DFT results

PBEsol predicts that the (010) surface of Ta2AsP (Imm2) (5.1 Å film) has an electron work function of 4.58 eV.
PBE0@PBE gives ordered Mg0.5Cd0.5Te (11-20) (P3m1) (9.2 Å film) a calculated lowest direct band-gap energy E_dir of 3.525 eV.
PBE+D3(BJ) predicts that a sheet of Cl6NiTi (R3) (1 layer) has an electron affinity (EA) of 5.59 eV.
LDA gives a neutral O vacancy (5-fold site) in KLiMnO2 (C2/m) (30-atom cell) an average outward displacement of the defect's nearest neighbors of 0.032 Å and a maximum host-atom displacement of 0.157 Å.
SevenNet-l3i5 (machine-learned potential) gives ordered Mg0.5Zn0.5Se (P63mc) a C44 of 14.32 GPa, a Voigt-Reuss-Hill Poisson ratio ν_VRH of 0.342, a polycrystalline longitudinal sound velocity of 4.183 km/s, a transverse elastic wave velocity in the polycrystal of 2.048 km/s and a Debye temperature derived from elastic moduli of 233.0 K.
PBEsol predicts that Ba2ClNaO6 (Fm-3m) (remark: doubtful) has an ε_s of 12.0.
PBE predicts that LaSi2Ti (110) (Pmn21) (10.1 Å film) has a D(E) averaged from about 0.2 eV below to about 0.2 eV above E_F of 0.780 states/eV per atom.
LDA predicts that AsB4Sb3 (P-43m) has an enthalpy of formation of 0.31 eV/atom.
LDA gives zircon-type hafnium silicate (110) (4.6 Å film) an electron affinity (EA) of 4.11 eV.
PBE predicts that CN2Ta3 (010) (Amm2) (9.2 Å film) has a D(E) averaged from about 0.2 eV below to about 0.2 eV above E_F of 0.489 states/eV per atom.
HSE06@PBE predicts that tantalum pentoxide (Ta2O5) (Pmmn) has a calculated largest spacing between adjacent energy levels near the Fermi level of 4.090 eV and a calculated energy gap between occupied and unoccupied states of 4.090 eV. When Ta2O5 (phase not stated) is measured, the band gap is 4.2 eV (300 K).
PET-OMat-S+D3(BJ) (machine-learned potential) gives Bi2Sb2Se3Te3 (Pm) a min. optical phonon freq. at Γ (imag. as negative) of 35.33 cm-1.
PBEsol predicts that ordered PbSe0.5Te0.5 (010) (Pmc21) (15.0 Å film) has an average nearest-neighbour interatomic distance of 2.954 Å, a distance between the top and bottom atomic planes of the slab of 14.22 Å and a closest atom–atom distance of 2.811 Å.
PBE gives MnP-type nickel germanide (001) (8.8 Å film) a D(E) averaged from about 0.2 eV below to about 0.2 eV above E_F of 0.506 states/eV per atom.
LDA predicts that MnSb2Se4 (P-1) (remark: not the ground state; doubtful) has a spin polarization around the Fermi energy of 50.03 %.
optB88-vdW gives a neutral Ge-site vacancy (site 2 of 2) in GaGe2SbTe5 (P3m1) (36-atom cell, from the pure elements) (remark: doubtful: it includes the strain energy of another functional's geometry) a defect formation energy of 0.29 eV.
PBE predicts that CdHgSb2S4Cl2 (Pmn21) has a Hg–neighbour distance averaged over the 6 closest atoms of 2.850 Å.
HSE06@PBE predicts that Cd3STe2 (100) (I-4m2) (9.1 Å film) has an electron affinity (EA) of 3.99 eV.
r2SCAN gives Li2NbO6Ta (R3) a C44 of 75.33 GPa, a Voigt-Reuss-Hill Poisson ratio ν_VRH of 0.238, a polycrystalline longitudinal sound velocity of 6.181 km/s, a transverse elastic wave velocity in the polycrystal of 3.623 km/s and a Debye temperature derived from elastic moduli of 545.5 K.
PET-OMat-S (machine-learned potential) predicts that a neutral Al-site vacancy (6-fold site) in AlGaO3 (R3m) (40-atom cell, from the pure elements) has a defect formation energy of 10.53 eV.
LDA gives Al5GaP6 (C2/m) a D(E) averaged from about 0.4 eV below to about 0.4 eV above E_F of 0.222 states/eV per atom.
r2SCAN+D3(BJ) predicts that a sheet of HfPt3S3Se5 (Pm) (2 layers) has a calculated lowest direct band-gap energy E_dir of 0.993 eV.
HSE03 predicts that boron nitride (BN) (P-6m2) (remark: doubtful: the step to a band edge, which was taken from another method's bands, may not hold here) has a calculated lowest direct band-gap energy E_dir of 5.587 eV. Measurements on BN (hexagonal (h-BN), P63/mmc) find a smallest direct gap of 6.4 eV (film, 300 K, photocurrent spectroscopy).
vdW-DF-cx gives C40 tantalum disilicide (0001) (8.7 Å film) (remark: doubtful: it includes the strain energy of another functional's geometry) a γ_surf of 2.74 J/m².
PBEsol predicts that Cd2S3Zn (C2) has a mean atomic volume of 22.7 A^3/atom.
PBE gives In2La3Sc (10-10) (P-3m1) (4.8 Å film) an average nearest-neighbour interatomic distance of 3.272 Å, a distance between the top and bottom atomic planes of the slab of 3.433 Å and a closest atom–atom distance of 3.209 Å.
PBEsol gives alpha-scandium (0001) (5.1 Å film) an electron work function of 3.42 eV. In the lab, Sc (P63/mmc) shows a work function of 3.5 eV.
LDA gives MoN2Ti (11-20) (P-3m1) (9.9 Å film) a γ_surf of 2.96 J/m².
PBEsol gives MoN2Ru (11-20) (P63/mmc) (4.3 Å film) a γ_surf of 2.20 J/m².
PBE gives NiPdSn2 (100) (Pmn21) (7.7 Å film) (remark: doubtful: it includes the strain energy of another functional's geometry) a γ_surf of 0.96 J/m².
PBEsol gives the (100) surface of SrCu2Sb2 (P4/nmm) (9.0 Å film) an electron work function of 4.06 eV.
PBEsol predicts that AlCu (11-20) (R-3m) (8.2 Å film) has a D(E) averaged from about 0.2 eV below to about 0.2 eV above E_F of 0.484 states/eV per atom.